Simulation summary

- Ti6CuHgC3Bi (R3m), (0001) surface: the study of adsorption in HSE06 (starting from r²SCAN's structures) (remark: on one of two sides that nearly tie) DFT-HSE06 adsorption energy of atomic hydrogen -1.00 eV
- RbPb26Se26F (Fm-3m): DFT-r2SCAN D_calc 7.89 g cm⁻³, energy relative to competing phases 19 meV per atom, cohesive energy per atom 3.34 eV atom⁻¹
- GdCuHg10Se4S8 (P1): r²SCAN+rVV10 (remark: the magnetic order is undecided) net magnetization 0.3 μ_B/atom
- β1-Cu3Al (110) (Fm-3m): the study of adsorption in HSE06 (starting from r²SCAN's structures) energy of adsorption of COOH from the Heyd–Scuseria–Ernzerhof (HSE06) functional -0.74 eV, E_ads(COOH) − E_ads(HCOO) (HSE06) 0.94 eV, energy of adsorption of HCOO from the Heyd–Scuseria–Ernzerhof (HSE06) functional -1.68 eV
- Ba3Sn2O7 (I4/mmm): DFT-r2SCAN E_form -2.6 eV atom⁻¹
- La3ThNi4 (P3m1): DFT-r2SCAN modulus of rigidity 6 GPa, Young's modulus (Y) 17 GPa
- Na3Sr2NbO6 (Fddd): DFT-r2SCAN D_calc 4.24 g cm⁻³, energy relative to competing phases 27 meV per atom, cohesive energy per atom 5.11 eV atom⁻¹
- KAl5Sb4Te2 (I-4m2): r²SCAN+rVV10 K0 42 GPa
- Li5TaMo5Se8 (P1): r²SCANh calculated smallest valence-to-conduction band separation at the same k-point 1.86 eV, calculated band gap with SOC 1.79 eV, D_calc 6.32 g cm⁻³, energy relative to competing phases 46 meV per atom
- BaLa2Cu2N3 (I4/mmm): DFT-r2SCAN E_form -0.8 eV atom⁻¹
- Ba3TiO5 (I4/mcm): DFT-PBEsol net magnetization 0.0 μ_B/atom
- Mn2B (P-1): DFT-r2SCAN average volume per atom 11 Å³ per atom [lab value: Mn2B (I4/mcm): volume 9.29 Å³/atom (diffraction)]
- HfMn6Sn6 (10-10) (P6/mmm): DFT-r2SCAN surface energy 1.0 J/m^2
- La3Pd4H12 (Im-3m): DFT-r2SCAN D_calc 6.59 g cm⁻³, energy relative to competing phases 47 meV per atom, cohesive energy per atom 3.46 eV atom⁻¹, electronic DOS g(EF) 0.19 per eV per atom
- AsS2 (21-2) (P21): r²SCAN+rVV10 surface energy 0.2 J/m^2
- Ni2In2Sn (11-20) (P3m1), no spin: DFT-r2SCAN surface energy 0.8 J/m^2